Task: estimate the r2SCAN+rVV10 result for CuAlTe2 (space group I-42d).
Answer: volume per atom 27 Å3/atom

Q: What does r2SCAN meta-GGA give for Ca<sub>5</sub>Ga<sub>2</sub>As<sub>6</sub> (space group Pbam)?
A: The volume per atom is 24 Å3/atom.
When Ca5Ga2As6 (Pbam) is measured, the volume is 23.90 Å³/atom (diffraction).

Task: estimate the r2SCAN meta-GGA result for TcIr<sub>3</sub>Al<sub>4</sub> (space group Pmmm).
Answer: volume per atom 13 Å3/atom

Q: What does r2SCAN meta-GGA give for cubic double perovskite strontium aluminum tantalate?
A: The volume per atom is 12 Å3/atom.

Q: What does DFT-LDA give for Ti3PbC (space group Pm-3m)?
A: The volume per atom is 15 Å3/atom.

Q: What does r2SCAN meta-GGA give for ordered Hg<sub>0.25</sub>Cd<sub>0.75</sub>Te (space group P-43m)?
A: The volume per atom is 35 Å3/atom.

Q: What does r2SCAN meta-GGA give for Hf<sub>2</sub>Zr<sub>3</sub>N<sub>4</sub> (space group P-3m1)?
A: The volume per atom is 13 Å3/atom.

Task: estimate the r2SCAN meta-GGA result for TiCrAs (space group P-62m).
Answer: volume per atom 15 Å3/atom

Task: estimate the r2SCAN meta-GGA result for Hg<sub>2</sub>Tl<sub>7</sub> (space group C2/m).
Answer: volume per atom 29 Å3/atom

Task: estimate the r2SCAN+rVV10 result for In2SeS2 (space group I41md).
Answer: volume per atom 30 Å3/atom

Task: estimate the HSE06 hybrid DFT result for strontium metatantalate (space group Pbcn).
Answer: volume per atom 14 Å3/atom
When SrTa2O6 (Pnma) is measured, the volume is 13.12 Å³/atom (diffraction).

Q: What does r2SCAN+rVV10 give for Y<sub>2</sub>PdSb<sub>2</sub> (space group P-4m2)?
A: The volume per atom is 26 Å3/atom.

Q: What does r2SCAN meta-GGA give for t-triiron boride (space group I-4)?
A: The volume per atom is 10 Å3/atom.

Task: estimate the r2SCAN meta-GGA result for Zr<sub>2</sub>Ir<sub>3</sub>In<sub>2</sub> (space group R3m).
Answer: volume per atom 19 Å3/atom

Task: estimate the r2SCAN+U result for Fe<sub>5</sub>(PO<sub>4</sub>)<sub>4</sub> (space group P-1).
Answer: volume per atom 11 Å3/atom

Q: What does r2SCAN+rVV10 give for Rb<sub>2</sub>Sn<sub>2</sub>S<sub>3</sub> (space group P2<sub>1</sub>/c)?
A: The volume per atom is 31 Å3/atom.

Q: What does r2SCAN meta-GGA give for MgZr<sub>4</sub>N<sub>5</sub> (space group I4/m)?
A: The volume per atom is 12 Å3/atom.

Q: What does HSE06+D3 give for BiAsS<sub>3</sub> (space group Pnma)?
A: The volume per atom is 22 Å3/atom.

Task: estimate the r2SCAN meta-GGA result for Hg<sub>4</sub>BeS<sub>5</sub> (space group I-4).
Answer: volume per atom 23 Å3/atom

Task: estimate the HSE06 hybrid DFT result for ordered Mg<sub>0.5</sub>Zn<sub>0.5</sub>S (space group I-42d).
Answer: volume per atom 21 Å3/atom

Q: What does r2SCAN meta-GGA give for cubic spinel zinc gallium oxide?
A: The volume per atom is 10 Å3/atom.

Q: What does r2SCAN meta-GGA give for YPdTl (space group P-62m)?
A: The volume per atom is 22 Å3/atom.
Experimentally, YPdTl (P-62m) has a volume of 21.67 Å³/atom (diffraction).

Task: estimate the r2SCAN meta-GGA result for Tm<sub>2</sub>Ta<sub>2</sub>C<sub>3</sub> (space group C2/m).
Answer: volume per atom 15 Å3/atom

Task: estimate the r2SCAN meta-GGA result for Pd<sub>8</sub>In<sub>2</sub>Sb (space group P4/mmm).
Answer: volume per atom 17 Å3/atom